First-principles data

Sr<sub>4</sub>CrMoO<sub>8</sub> (space group Cmmm) by r²SCAN → formation energy -2.84 eV/atom
(100)-oriented Co<sub>3</sub>Ag<sub>2</sub>Al surface (space group C2/m), d<sub>slab</sub> = 8.1 Å by GGA-PBEsol → average nearest-neighbor distance 2.460 angstrom, film thickness measured between the outermost atomic centers 6.907 angstrom, min. internuclear distance 2.329 angstrom
Fr<sub>4</sub>ClBr<sub>3</sub> (space group Pm-3m), tellurium substituting for bromine, 1-in-12 replacement by r2SCAN+D3(BJ)-ATM → net spin magnetic moment per cell 1 μ_B, maximum atom-resolved spin moment 0.797 μ_B
(010)-oriented Ba<sub>5</sub>Ca surface (space group Amm2), d<sub>slab</sub> = 4.3 Å by HSE → calculated VBM–CBM gap 0.00 eV
ε-diiron nitride by GGA-PBEsol → density of states within about 0.4 eV of the Fermi energy 1.026 states/eV per atom, degree of spin polarisation around E<sub>F</sub> -45.78 %, maximum atom-resolved spin moment 1.349 μ_B; vs lab value: Fe2N (Pbcn): ordered moment 0.06 μB (for Fe, average moment per Fe)
Y<sub>2</sub>Ni<sub>4</sub>AuAs<sub>3</sub> (space group P-4m2), neutral yttrium vacancy, 30-site supercell, all Δμ = 0 relative to the elemental phases by r2SCAN+rVV10 → ΔE<sub>f</sub> 4.49 eV
C49 titanium disilicide (space group Cmcm) by AM05 → density of states within about 0.4 eV of the Fermi energy 0.293 states/eV per atom
MgRuFeP2 (space group I-4m2), neutral Ru vacancy, 25-atom cell by r²SCAN → density of states within about 0.4 eV of the Fermi energy 0.531 states/eV per atom
Cu2SiTe4 (space group I-42m), neutral Si vacancy, 35-atom cell, from the pure elements by GGA-PBEsol → ΔE<sub>f</sub> 1.27 eV
double perovskite Ba2MgUO6, potassium-on-barium substitution, 1 out of 8 by HSE (remark: doubtful: it includes the strain energy of another functional's geometry) → substitutional energy 5.15 eV
Ca4Ir (space group Pm-3m), Fe substituting for Ir, 1 in 8 by HISS (remark: doubtful) → net spin magnetic moment per cell 2.895 μ_B
YScAl<sub>2</sub>N<sub>4</sub> (space group R3m), strontium substituting for yttrium, 1-in-4 replacement by r2SCAN+rVV10 → substitutional energy 4.10 eV